r²SCAN+rVV10 gives orthorhombic I1 Pt1 Te1 (Pmmn) a volume of 28.8 Å³/atom. r²SCAN+rVV10 gives Cs2ZnCl4 (Pnma) a volume of 32.0 Å³/atom. r2SCAN meta-GGA predicts that hexagonal Au3 Rb1 (P6/mmm) has a volume of 30.1 Å³/atom. r²SCAN+D4 predicts that trigonal As1 Hf1 I1 (P3m1) has a volume of 29.2 Å³/atom. r2SCAN meta-GGA gives tetragonal H5 Tc1 Y2 (I4mm) a volume of 11.2 Å³/atom. r2SCAN meta-GGA predicts that tetragonal Fr1 Nb1 O6 U1 (P4_1) has a volume of 17.9 Å³/atom. r²SCAN+rVV10 gives orthorhombic ordered In0.5Ga0.5Br2 (Pnna) a volume of 32.7 Å³/atom. r2SCAN meta-GGA predicts that Ca3AgHg2Pb3 (P-6m2) has a volume of 27.4 Å³/atom. r2SCAN meta-GGA predicts that rhombohedral Au1 F6 Hg2 Sb1 (R-3) has a volume of 15.7 Å³/atom. r²SCAN+rVV10 predicts that Ag2MgHfS4 (P2/m) has a volume of 19.1 Å³/atom. r2SCAN meta-GGA predicts that tetragonal Ba2 O4 Pd1 (I4/mmm) has a volume of 15.6 Å³/atom. DFT-LDA gives monoclinic Ge2 Pd1 Pt1 Se2 (P2_1) a volume of 17.8 Å³/atom. r²SCAN+rVV10 predicts that cubic Hg1 Pb3 (Pm-3m) has a volume of 28.6 Å³/atom. r²SCAN+rVV10 gives orthorhombic Br1 I1 Sn1 (Imma) a volume of 38.3 Å³/atom. r²SCAN+rVV10 gives monoclinic Ca2 P2 Se6 (P2_1/c) a volume of 24.7 Å³/atom. Measurements on it find a volume of 24.90 Å³/atom (diffraction). GGA-PBEsol predicts that CuAu2 (I4/mmm) has a volume of 15.2 Å³/atom. r2SCAN meta-GGA predicts that orthorhombic Ba1 N1 Nb1 O2 (Pmc2_1) has a volume of 14.4 Å³/atom. DFT-LDA gives orthorhombic Cu1 Li1 P2 Th1 (Pnma) a volume of 16.6 Å³/atom. GGA-PBEsol predicts that orthorhombic As1 Ba2 Bi1 O6 (Cmc2_1) has a volume of 18.5 Å³/atom. r²SCAN+rVV10 predicts that monoclinic Au3 P5 Si3 (Cm) has a volume of 21.2 Å³/atom. r2SCAN meta-GGA gives Ca2MnAs2 (Cmc21) a volume of 24.4 Å³/atom. r2SCAN meta-GGA predicts that NaPF6 (P312) has a volume of 12.3 Å³/atom. Experimentally, NaPF6 (Fm-3m) has a volume of 13.79 Å³/atom (diffraction). r²SCAN+rVV10 gives monoclinic Bi1 C2 O3 (C2/m) a volume of 13.5 Å³/atom. GGA-PBEsol predicts that monoclinic Al2 Ba1 O4 (Cm) has a volume of 15.7 Å³/atom. In experiments on Al2 Ba1 O4 (P6322), the volume is 14.88 Å³/atom (diffraction). r2SCAN meta-GGA gives rhombohedral B2 Ru1 (R-3m) a volume of 8.9 Å³/atom. Experimentally, B2 Ru1 (Pmmn) has a volume of 8.97 Å³/atom (diffraction). r2SCAN meta-GGA predicts that hexagonal Al1 La1 Si1 (P-6m2) has a volume of 23.1 Å³/atom. r2SCAN meta-GGA predicts that hexagonal Al1 La3 Mn1 S7 (P6_3) has a volume of 23.0 Å³/atom. r²SCAN+rVV10 gives Zn2NCl (Pna21) a volume of 16.4 Å³/atom. r²SCAN+rVV10 gives monoclinic Hg1 Ni1 S2 (P2_1/c) a volume of 18.4 Å³/atom. r2SCAN meta-GGA gives tetragonal Ag4 Pd2 Sr1 (I4/mmm) a volume of 19.3 Å³/atom. r²SCAN+rVV10 gives orthorhombic Cs2 P2 Si1 (Ibam) a volume of 32.3 Å³/atom. Measurements on it find a volume of 32.66 Å³/atom (diffraction). r2SCAN meta-GGA predicts that orthorhombic Al2 O3 (Cmc2_1) has a volume of 9.0 Å³/atom. Experiment gives Al2 O3 (R-3c) a volume of 8.47 Å³/atom (diffraction).